Computed values

[PBEsol] Ni5Rh3 (space group No. 119): net magnetic moment = 0.47 μB per atom
[rev-vdW-DF2] Sn3VSe8 (space group No. 164), -1.5% equibiaxial strain in (0001): net magnetic moment = 0.09 μB per atom
[mBEEF] full-Heusler AlCo2Mn: net magnetic moment = 1.03 μB per atom [experimental value: saturation moment per atom 0.99 μB (polycrystal, 5 K, SQUID magnetometry)]
[PBEsol] Co2CuIn2 (space group I4/mmm): net magnetic moment = 0.60 μB per atom
[LDA] Al2InCr (space group No. 139): net magnetic moment = 0.00 μB per atom
[r²SCAN] Ni2Pt3Fe4 (space group No. 12), in the unit cell of Fe4Pt3Pd2: net magnetic moment = 1.68 μB per atom
[MS-B86bl] Zn6RhMn (space group No. 225): net magnetic moment = 0.37 μB per atom
[optB88-vdW+SOC] Al3Pd2U (space group No. 191) (remark: not the ground state): net magnetic moment = 0.28 μB per atom
[AM05] Sn2ZnNiU2 (space group No. 187): net magnetic moment = 0.76 μB per atom
[LDA] Mn3HgS4 (space group Pmm2), on the lattice of Cd3HgS4: net magnetic moment = 1.87 μB per atom
[HSE06] FeNaRb2Br6 (space group No. 71), collinear up-up-down state: net magnetic moment = 0.17 μB per atom
[PBEsol] MnCu2 (space group Cmcm): net magnetic moment = 1.23 μB per atom